Simulation summary

Crystal; Symmetry; Case; Functional; Remark; Result; experiment
tetragonal Ga₂AlAs₃; No. 119; Ge-for-Al substitution, site fraction 1/5; DFT-r2SCAN; -; "computed widest gap in the density of states around E_F 0.745 eV; computed energy gap between occupied and unoccupied states 0.000 eV"; -
C; -; Ge substituting for C in a sheet, 1 in 32; RPBE; -; "computed widest gap in the density of states around E_F 0.397 eV; computed energy gap between occupied and unoccupied states 0.397 eV"; -
α-Bi₂SeO₅; No. 39; -; DFT (LDA); -; "computed widest gap in the density of states around E_F 2.621 eV; computed energy gap between occupied and unoccupied states 2.621 eV"; -
LiInO2; I41/amd; Zn substituting for Li, 1 in 8; DFT-PBEsol; -; "computed widest gap in the density of states around E_F 1.529 eV; computed energy gap between occupied and unoccupied states 0.000 eV"; undoped LiInO2 (tetragonal, I41/amd): band gap = 4.0 eV (powder, UV-vis diffuse reflectance)
trigonal ScCu₂InO₄; No. 164; Zr-for-Sc substitution, site fraction 1/4; DFT-PBEsol; -; "computed widest gap in the density of states around E_F 1.008 eV; computed energy gap between occupied and unoccupied states 0.000 eV"; -
trigonal InGa₂N₃; No. 156; Fe-for-Ga substitution (site 2 of 2), site fraction 1/8; PBE0; -; "computed widest gap in the density of states around E_F 2.377 eV; computed energy gap between occupied and unoccupied states 2.377 eV; total magnetization of the cell 5 μB; maximum atom-resolved spin moment 4.005 μB"; -
trigonal Mg₂Zn₄S₃Te₃; No. 156; -; PBE0; -; "computed widest gap in the density of states around E_F 2.320 eV; computed energy gap between occupied and unoccupied states 2.320 eV"; -
monoclinic BiSbS₃; No. 8; Cd-for-Bi substitution (3-fold site), site fraction 1/6; DFT (LDA); doubtful; computed widest gap in the density of states around E_F 0.690 eV; -